| Compound | Space group | Case | Theory | Remark | Result | experimental value |
|---|---|---|---|---|---|---|
| ordered Na₀.₅Li₀.₅S | No. 194 | -0.8% axial strain in the [11̄00] direction | RPBE | doubtful: the differences between the cells may be largely numerical noise or rounding | harmonic mean of the directional hole effective masses 0.787 m0 | - |
| Pt₃SSe₅ | No. 156 | biaxial ε∥ = -2%, (0001) plane | rVV10 | - | near-Fermi-level density of states (DOS, window half-width ≈ 0.2 eV) 0.209 states/eV per atom | - |
| TiSiO₄ | No. 65 | +1% axial strain in the [001] direction | LDA | - | ΔE vs. the undeformed cell 1.298 meV/atom; uniaxial stress (tension positive) 4.651 GPa | - |
| hexagonal BaTiO₃ | No. 194 | +2% axial strain in the [0001] direction | PBE | - | mean atomic volume 13.6 Å^3/atom | unstrained BaTiO3 (P63/mmc): volume 13.21 Å³/atom (296 K, diffraction) |
| wurtzite AlSb | - | biaxial ε∥ = -0.75%, (0001) plane | PBEsol | - | out-of-plane strain normal to (0001) 0.379 % | - |
| WSeO₆ | No. 99 | - | LDA | - | E_form -1.43 eV per atom | - |
| BaLa2ZrO6 | P21/c | -3% uniaxial strain along [010], other dimensions held | PBEsol | - | effective mass of electrons 0.66 m0 | - |
| KLaTi₂O₆ | No. 38 | - | PBE | - | longest K–X distance (X = first-shell neighbor) 2.946 Å | - |